Formula  Space group  observed  Functional  Computed energy band gap [eV]
InPS4  I-4, tetragonal  band gap 3.44 eV  HSE06@PBE  3.33
HfWTe4  P2/m  -  PBE  0.00